{"formula": "La4SnSe3", "sg": "I4/mmm", "case": "-0.8% uniaxial strain along [100]", "xc": "hybrid DFT (HSE06)", "calculated band gap Eg [eV]": 0.00}
{"formula": "tetradymite (Bi2Te2S)", "sg": "R-3m", "case": "uniaxially strained by -2% along [11-20]", "xc": "DFT-LDA", "calculated band gap Eg [eV]": 0.31, "observed": "unstrained Bi2Te2S (R-3m): band gap = 0.22 eV (polycrystal, from the Seebeck coefficient against temperature)"}
{"formula": "Ca6TiO8", "sg": "Fm-3m", "xc": "RS-DDH", "calculated band gap Eg [eV]": 6.20}
{"formula": "Y3Pd2Al", "sg": "P4/mmm", "xc": "hybrid DFT (HSE06)", "calculated band gap Eg [eV]": 0.00}
{"formula": "CsYIn2I4Br2", "sg": "P1", "case": "+1% uniaxial strain along [001]", "xc": "r²SCAN0", "calculated band gap Eg [eV]": 3.83}
{"formula": "CaTi2O5", "sg": "Pmmn", "xc": "evGW@r²SCAN", "calculated band gap Eg [eV]": 6.59}
{"formula": "MgSiO3", "sg": "R32", "case": "at 8 GPa", "xc": "DD-RSH-CAM", "calculated band gap Eg [eV]": 9.78, "observed": "MgSiO3 (enstatite, Pbca) at ambient pressure: band gap = 8.8 eV (300 K, normal-incidence specular reflectance)"}
{"formula": "NbRhSn half-Heusler", "case": "uniaxially strained by -0.75% along [111]", "xc": "OFR2", "calculated band gap Eg [eV]": 0.78}